Computed values

Task: estimate the BEEF-vdW result for ordered Cd0.2Hg0.6Zn0.2S [R3m] (under an applied pressure of 2 GPa).
Answer: volume 25.1 Å³/atom

Q: What does r2SCAN give for B2BaO6Zr [R-3]?
A: The volume is 13.1 Å³/atom.
Experimentally, B2BaO6Zr (R3c) has a volume of 13.07 Å³/atom (diffraction).

Task: estimate the r2SCAN+rVV10 result for InS2Sc [R3m].
Answer: volume 22.4 Å³/atom

Q: What does PBEsol give for barium zirconium oxide [Imma]?
A: The volume is 14.6 Å³/atom.
In the lab, BaZrO3 (Pm-3m) shows a volume of 14.73 Å³/atom (diffraction).

Task: estimate the HSE06 result for Ti2WNi [P4/mmm].
Answer: volume 14.7 Å³/atom

Task: estimate the PBEsol result for In3Ni2Sn [Fmm2].
Answer: volume 18.1 Å³/atom

Task: estimate the MACE-MPA-0 (machine-learned potential) result for Ag2MnS4Sb [I-42m].
Answer: volume 24.4 Å³/atom

Q: What does HSE12 give for ordered Hf0.5Ti1.5Zr2N [Fmmm]?
A: The volume is 16.8 Å³/atom.

Task: estimate the LDA result for GeN2OTi [Cc].
Answer: volume 14.9 Å³/atom

Q: What does HSE06 give for Ag2Ga2LaSr [P-3m1] (remark: doubtful: it relaxed to a cell whose proportions differ from the given one's by over 8%)?
A: The volume is 25.4 Å³/atom.

Task: estimate the WC result for KNaTe2Zn [I-4m2].
Answer: volume 30.6 Å³/atom

Task: estimate the vdW-DF2 result for Mg2O3Zn [P4/nmm] (+1.5% [100] uniaxial strain).
Answer: volume 10.2 Å³/atom